Calculated properties

Within DFT-LDA, In2AsPS6 (Imm2) (remark: doubtful: it includes the strain energy of another functional's geometry) is found to have an InPS3–InAsS3 mixing energy (Immm endmembers as reference) of 2.174 meV atom⁻¹.
Ag2SnS2Te (Cmc21) was studied in HSE, where its computed minimum direct band gap equals 1.174 eV.
A Sn(Ge) center in BaPdSiGe2 (I4mm) (1/10 substitution) was studied in MS-B86bl (remark: doubtful: it includes the strain energy of another functional's geometry), where its ΔE_sub equals 0.10 eV.
Within r²SCAN, a V(Ir)^{0} center (site 2 of 2) in WTiIr2O8 (Cmm2) (24-atom simulation cell) is found to have an average outward movement of the atoms coordinating the defect site of 0.070 Å and a largest atomic shift in the host crystal of 0.315 Å.
Within GGA-PBEsol, the Zr4IrPt(1 0 1) surface (P4/mcc) (6.3-Å-thick slab) is found to have a surface energy of 1.98 J m⁻².
the Ba2ScO4(0 0 1) surface (I4/mmm) (13.2-Å-thick slab) was studied in GGA-PBEsol, where its surface energy equals 0.51 J m⁻².
Within GGA-PBEsol, Hf2RhAl3 (R-3m) is found to have an E_f of -0.67 eV/atom.
MgSc2MoO6 (R3) was studied in r²SCAN+rVV10, where its maximum local spin moment equals 1.224 Bohr magnetons.
Ca2CrTaO6 (C2/m) was studied in r²SCAN (remark: not the ground state), where its unit-cell edge length a equals 9.418 Å, its b-axis lattice constant equals 5.477 Å and its cell length c equals 5.480 Å.
Within MS2, Ti4MoWP4 (P4/m) is found to have a computed band gap of 0.00 eV.
A Pt(Pd) center (site 2 of 3) in Y2Pd4GaSn3 (C222) (1/12 substitution) was studied in GGA-PBEsol, where its average DOS within approximately ±0.4 eV of the Fermi level equals 0.516 states/eV per atom.
Within DD-RSH-CAM, a S(O) center (5-fold site) in Sr2CrNbO6 (C2/m) (1/18 substitution) (remark: not the ground state) is found to have a computed largest spacing between adjacent energy levels near the Fermi level of 4.071 eV, a computed electronic gap between occupied and empty levels of 4.071 eV, a M_tot per cell of 9 Bohr magnetons and a maximum local spin moment of 2.646 Bohr magnetons. As measured, undoped Sr2CrNbO6 (Fm-3m) has a band gap of 2.36 eV (diffuse reflectance).
Within r²SCAN, the La2PtGa(0 1 0) surface (P21/m) (6.5-Å-thick slab) is found to have an average DOS within approximately ±0.2 eV of the Fermi level of 0.992 states/eV per atom.
A V(Np)^{0} center in NpB6 (P4/mmm) (28-atom simulation cell) was studied in GGA-PBEsol (remark: doubtful: the moment doesn't fit the electron count, so bands are partly filled on this k-mesh), where its M_tot per cell equals 4.111 Bohr magnetons and its maximum local spin moment equals 3.553 Bohr magnetons.
Within BEEF-vdW, Ti6Sn2O (Fm-3m) (remark: doubtful: it includes the strain energy of another functional's geometry) is found to have an E_f of -0.78 eV/atom.
double perovskite Ba2HoSbO6 was studied in mTASK (remark: not the ground state), where its maximum local spin moment equals 3.870 Bohr magnetons.
Within r²SCAN+rVV10, the (10-10) surface of Sc4Rh2CuZn (R-3m) (5.3 Å film) (remark: doubtful: it includes the strain energy of another functional's geometry) is found to have a surface energy of 1.78 J m⁻².
the Zr3Ti2Ag(1 0 1) surface (P4/mmm) (11.9-Å-thick slab) was studied in EAM (force field), where its surface energy equals 1.52 J m⁻².
Within DFT-LDA, VGeSb (P4/nmm) (remark: doubtful: it includes the strain energy of another functional's geometry) is found to have an E_f of -0.24 eV/atom.
Rh substituting for Zn in ZnTe (P6422) (1 in 12) was studied in GW (G₀W₀@r²SCAN), where its computed largest spacing between adjacent energy levels near the Fermi level equals 0.591 eV and its computed electronic gap between occupied and empty levels equals 0.591 eV. In the lab, undoped ZnTe (F-43m) shows a band gap of 2.26 eV (bulk).
A Ru(Al) center (site 2 of 3) in MoAl5 (P6322) (1/40 substitution) was studied in r²SCAN, where its unit-cell edge length a equals 4.860 Å, its cell length c equals 8.844 Å, its avg. dopant–NN distance (12 neighbors) equals 2.733 Å and its volume change per atom equals -0.389 %.
the Zr4Ag(1 0 1) surface (I4/mmm) (9.4-Å-thick slab) was studied in HISS, where its average DOS within approximately ±0.2 eV of the Fermi level equals 0.768 states/eV per atom.
YZn2Ga2 (I4/mmm) was studied in HSE, where its incompressibility equals 80 GPa.
Within MS0, Cd2Hg2SeTe3 (Pm) (remark: doubtful: it includes the strain energy of another functional's geometry) is found to have an E_f of -0.34 eV/atom.
Within GGA-PBEsol, Sn substituting for Sb in double perovskite Ba2YSbO6 (Fm-3m) (1 in 4) (remark: doubtful) is found to have a M_tot per cell of 0.284 Bohr magnetons and a maximum local spin moment of 0.025 Bohr magnetons.
YAlO3 (Pmc21) was studied in HSEsol, where its computed minimum direct band gap equals 6.008 eV.
Zn2HfGeO6 (R3) was studied in GGA-PBEsol, where its modulus of rigidity (Hill average) equals 51.24 GPa, its polycrystalline Young's modulus (Hill) equals 139.8 GPa, its highest zone-center phonon frequency of the computed cell equals 668.9 1/cm, its ZnGeO3–ZnHfO3 mixing energy (R-3 endmembers as reference) equals 32.33 meV atom⁻¹, its VRH Poisson's ratio equals 0.364 and its speed of sound (longitudinal, polycrystalline) equals 5.674 km s⁻¹.
Within HSE, the (110) surface of Zn2OS (I-42d) (3.5 Å film) is found to have a surface energy of 0.38 J m⁻².
Within HSE, Zr4Rh3Co (Pm) is found to have an average DOS within approximately ±0.4 eV of the Fermi level of 0.454 states/eV per atom.
Within r²SCAN, the MgZnTe2(1 0 0) surface (Pna21) (11.4-Å-thick slab) is found to have an EA of 3.12 eV.
A Ni(Ir) center in NbRuIr2 (P4/mmm) (1/16 substitution) was studied in GGA-PBEsol, where its average DOS within approximately ±0.4 eV of the Fermi level equals 0.688 states/eV per atom.
MgHg3Se2Te2 (Pmm2) was studied in r²SCAN, where its unit-cell edge length a equals 4.506 Å, its b-axis lattice constant equals 4.512 Å and its cell length c equals 12.49 Å.